Computed values

r2SCAN+rVV10 run on MgTl2GeSe4 in C2/c finished: density = 5.99 g/cm^3, formation energy ΔEcp relative to the most competing phases = 33 meV atom⁻¹, cohesive energy per atom = 3.33 eV/atom
r²SCAN run on Pa3Er3Ba4Ra2O18 in C2/m finished: cell volume per atom = 16.7 Å³/atom
HSE06 run on Mn2MgCaO4 in R-3m finished: computed smallest direct band-gap energy Eg,dir = 3.74 eV
r²SCAN run on Ga3BeNi7Ti in P2/m finished: rigidity modulus = 51 GPa, Young's modulus = 139 GPa
r2SCAN with independent particles and HSE06's gap, at 589 nm run on NbZrAcO6 in P-31c, gap: HSE06, wavelength: 589, thickness: 500 finished: sub-direct-gap refractive index n(589 nm) = 2.05, double refraction at 589 nm (if that is longer than the direct-gap wavelength) = 0.079
r²SCAN run on Ta2ScC3 in Immm finished: avg. imaginary dielectric constant from band-to-band transitions (800–2500 nm) = 12.7, volume-normalized absorption cross-section of a small spherical particle in water, averaged over λ = 700–1350 nm = 12.0 μm² per μm³, volume-normalized absorption cross-section of a small spherical particle in water, averaged over λ = 400–700 nm = 12.3 μm² per μm³
HSE06 run on chalcopyrite InAgS2 in I-42d finished: computed smallest direct band-gap energy Eg,dir = 1.48 eV [observed: band gap = 1.87 eV (300 K)]
r²SCAN run on Sc5O7 in C2/m finished: E_f = -3.69 eV/atom
r2SCAN+U run on Mn5Zn3O8 in P-4 finished: E_f = -1.86 eV/atom
HSE06 with spin-orbit coupling run on SnC2NH8I2Br in P1 finished: HSE06 band-gap energy (SOC included) = 1.09 eV, VBM spin splitting (HSE06) = 9 meV, linear spin-splitting coefficient at the valence band maximum (HSE06) = 0.55 eV Å, HSE06 Rashba fraction of the VBM spin texture = 69 %, fraction of the valence-band-edge spin texture along a single axis (HSE06) = 72 %, HSE06-calculated overall uniaxial share of spin polarisation at the valence band edge = 72 %
HSE06 run on Al4O11As2 in R32 finished: computed smallest direct band-gap energy Eg,dir = 4.87 eV
r2SCAN+rVV10 run on Mg2TeS in Pna2_1 finished: computed bandgap = 3.37 eV
r2SCAN+rVV10 run on Y2CaTe3 in Immm finished: computed bandgap = 0.00 eV
r²SCAN run on Ca2Zr7O16 in C2/m finished: rigidity modulus = 70 GPa, Young's modulus = 180 GPa
rev-vdW-DF2 run on 3R-NbS2 in R3m finished: density = 4.51 g/cm^3, formation energy ΔEcp relative to the most competing phases = 10 meV atom⁻¹, DOS at the Fermi level = 0.94 per eV per atom [observed: density = 4.54 g/cm³]
r²SCAN run on Ga2InLi in P4/mmm finished: r2SCAN square-wire resistivity ρ (w = 8 nm, T = 300 K) = 19.2 micro-ohm cm
r²SCAN run on Cu3TiZr2 in P6_3/mmc finished: site magnetic moment (max.) = 0.37 μB, saturation magnetisation μ_0M_s = 0.00 T, magnitude of the spin polarization at the Fermi level = 0.00 %, ferromagnetic stabilization energy relative to the lowest competing magnetic order = -7 meV per magnetic atom
r²SCAN run on Ga6AgY in P4/mmm finished: frequency of the highest optical mode at q = 0 neglecting LO–TO splitting = 267 cm^-1, lowest optical phonon frequency = -22 cm^-1
r²SCAN run on (0001)-oriented TlTi2C surface in P6_3/mmc finished: surface energy σ = 1.75 J/m^2
r²SCAN run on (10-17)-oriented Mg3La2Li surface in R-3m finished: surface energy σ = 0.86 J/m^2
Boltzmann equation in r2SCAN run on CoLa2BaS5 in I4/mcm (remark: without scattering by spins) finished: ratio of κL in the most conductive direction to that in the least conductive at 300 K (Boltzmann transport, r²SCAN) = 1.01, minimum principal component of κph(300 K) from the BTE at the r²SCAN level = 1.52 W/(m K), lattice thermal conductivity (κxx + κyy + κzz)/3 at 300 K in r2SCAN = 1.5 W/(m K)
Boltzmann equation in r2SCAN run on LaCuO2 in P63/mmc, temperature: 300 finished: lattice thermal conductivity (κxx + κyy + κzz)/3 at 300 K in r2SCAN = 13.6 W/(m K), minimum principal component of κph(300 K) from the BTE at the r²SCAN level = 12.73 W/(m K), ratio of κL in the most conductive direction to that in the least conductive at 300 K (Boltzmann transport, r²SCAN) = 1.21, average relative linewidth ⟨Γ/ω⟩ at 300 K from the r2SCAN phonon Boltzmann equation = 2.51 %, proportion of κL due to wave-like phonon tunnelling at 300 K (Boltzmann equation, r2SCAN) = 0.97 %
phonons alone in r2SCAN, at 300 K run on SrNiAl3 in I4mm, spin-orbit: if heavy finished: resistivity due to phonon scattering at 300 K, calculated with the r2SCAN functional and any correction for spin-orbit interaction = 15.60 micro-ohm cm, electron λ_mfp (300 K, r2SCAN, any SOC correction applied) = 8.2 nm
r²SCAN run on (100)-oriented V2AlO6 surface in P4_2/mnm finished: surface energy σ = 0.59 J/m^2
r²SCAN run on Fe2CoAs2P4 in P21/c finished: density = 6.09 g/cm^3, formation energy ΔEcp relative to the most competing phases = 42 meV atom⁻¹, cohesive energy per atom = 4.07 eV/atom
r²SCAN run on BiY in P-6m2, species: O2 finished: energy released on O2 uptake = 10.23 eV per molecule, gravimetric O2 uptake in the first step = 5.4 %
r²SCAN run on ScIr2In in Fm-3m, (110) surface finished: work function φ = 4.36 eV
G₀W₀@r2SCAN, with spin-orbit coupling where it matters, averaged at 300 K, over all directions run on TaLiO2 in R3m, start: r²SCAN, carriers: holes finished: ⟨mh*⟩ (G₀W₀) = 0.63 m_0
r2SCAN+U run on MoCs3O4 in P2_1/m finished: magnetization M = 0.00 μ_B/atom
r²SCAN run on ZnB2O4 in I-4, temperature: 300 finished: lattice thermal conductivity along [001] at 300 K obtained by solving the BTE with r2SCAN force constants = 28.94 W/(m K)
r2SCAN+rVV10 run on BaSbAs in Pm finished: magnetization M = 0.00 μ_B/atom
Boltzmann equation in PET-MAD, on a structure that the potential relaxed and DFT didn't run on Sr3Pb3Cu3Sn3SbS16 in R3c, temperature: 300 finished: fractional contribution of the wave-like channel to κph at T = 300 K from the BTE using a machine-learning potential (MLP) = 42.99 %, relative contribution of four-phonon processes to the scattering of heat-carrying modes at 300 K, from the Boltzmann transport equation with a machine-learned potential = 10.3 %, MLIP-BTE mean free path Λ50 at 50% thermal conductivity accumulation at 300 K = 33.9 nm, 300 K lattice thermal conductivity (LTC) along a from the Peierls–Boltzmann equation using a machine-learned potential = 0.49 W/(m K), BTE-calculated LTC along the b axis at 300 K using a machine-learning force field (MLFF) = 0.49 W/(m K), lattice thermal conductivity along [001] at 300 K obtained by solving the BTE with MLIP force constants = 0.48 W/(m K)